Calculated properties

Task: estimate the HSEsol result for K$_2$CaCl$_4$ (potassium calcium chloride) in C2/m ((010) plane strained biaxially by +1%).
Answer: calculated smallest direct gap 6.308 eV

Task: estimate the PET-OMat-S (machine-learned potential) result for Na$_2$InGaH$_4$ (sodium indium gallium hydride) in Amm2 (uniaxial [001] strain of +0.8%) (remark: without LO-TO splitting).
Answer: maximum zone-center phonon frequency (no LO-TO splitting) 1589 cm-1

Q: What does r²SCAN give for MgZnCdBeSe4 in I-4?
A: The formation energy per atom is -0.98 eV/atom.

Q: What does GGA-PBEsol give for TiZr$_3$Nb$_2$N$_6$ (titanium zirconium niobium nitride) in P-6m2?
A: The density of states within about 0.4 eV of the Fermi energy is 0.385 states/eV per atom, the modulus of rigidity (Hill average) is 155.6 GPa, the aggregate Young's modulus Y (VRH) is 395.9 GPa, the single-crystal elastic constant C11 is 525.0 GPa, the single-crystal elastic constant C12 is 177.0 GPa and the single-crystal elastic constant C13 is 154.9 GPa.

Q: What does GGA-PBEsol give for Ti$_2$Se$_3$ (titanium selenide) in R-3c ((0001) biaxial strain, ε$_∥$ = +1%, ε$_⊥$ = 0)?
A: The lowest ω$_{opt}$(Γ) (< 0 if imaginary) is 84.87 cm-1.

Task: estimate the OFR2 result for ZrVAl$_2$ intermetallic in I4/mmm (remark: doubtful: it includes the strain energy of another functional's geometry).
Answer: formation energy per atom -0.30 eV/atom

Q: What does rigid-ion Morse (force field) give for Mg$_3$ZnO$_4$ (magnesium zinc oxide) in R-3m (uniaxial [1-100] strain of -1.6%)?
A: The volume is 9.3 Å^3/atom.

Task: estimate the HSE result for LaHf$_3$ intermetallic in P-6m2.
Answer: volume 25.5 Å^3/atom

Q: What does MS2 give for KSnAs in R3m?
A: The calculated smallest direct gap is 0.992 eV.

Q: What does LC-ωPBE+SOC give for PtCl3I in C2/m?
A: The calculated energy gap is 5.87 eV.

Q: What does PET-OMAD-S (machine-learned potential) give for BaCaGeBi in Pmmm (on the lattice of BaCaSnBi)?
A: The lowest ω$_{opt}$(Γ) (< 0 if imaginary) is 48.28 cm-1.

Q: What does r²SCAN give for Hf$_2$MoPt intermetallic in Fm-3m?
A: The volume is 17.8 Å^3/atom.

Q: What does GGA-PBEsol give for LaRhGe$_3$ (lanthanum rhodium germanide) in I4mm?
A: The volume is 19.4 Å^3/atom.

Q: What does GGA-PBEsol give for Al$_2$SeS in R3m?
A: The lowest ω$_{opt}$(Γ) (< 0 if imaginary) is 71.57 cm-1.

Task: estimate the r²SCAN result for TlHF$_2$ in R-3m (uniaxial [0001] strain of +1%) (remark: doubtful: two programs disagree under PBEsol).
Answer: static dielectric constant κ 24.7

Q: What does PBEsol+D3(BJ) give for Al2C in P63/mmc?
A: The volume is 12.8 Å^3/atom.

Q: What does PET-OMAD-S (machine-learned potential) give for RbLiCdTe$_2$ (rubidium lithium cadmium telluride) in I-4m2 (remark: without LO-TO splitting)?
A: The maximum zone-center phonon frequency (no LO-TO splitting) is 280 cm-1.

Task: estimate the HSE result for Al$_2$GaP$_2$N in Imm2.
Answer: formation energy per atom -0.58 eV/atom

Q: What does SCAN+rVV10 give for MoWGe$_4$ (molybdenum tungsten germanide) in Cmmm?
A: The volume is 14.8 Å^3/atom.

Task: estimate the r2SCAN0 result for chalcopyrite copper gallium disulfide ((001) plane strained biaxially by +0.75%).
Answer: calculated smallest direct gap 3.081 eV
Experimentally, unstrained CuGaS2 (I-42d) has a band gap of 2.5 eV (10 K, free-exciton photoluminescence).

Q: What does r²SCAN give for SnZn$_2$Mg$_2$GeO$_8$ in C2/m?
A: The static dielectric constant κ is 10.1.

Task: estimate the rev-vdW-DF2 result for BaCaPbBi intermetallic in Pmmm.
Answer: lowest ω$_{opt}$(Γ) (< 0 if imaginary) 41.74 cm-1

Task: estimate the r²SCAN result for Cs2KMoI6 in Fm-3m.
Answer: magnetic moment per atom 0.30 μ_B/atom

Q: What does GGA-PBEsol give for Fe$_2$Pt$_3$Co intermetallic in C2/m?
A: The volume is 13.3 Å^3/atom.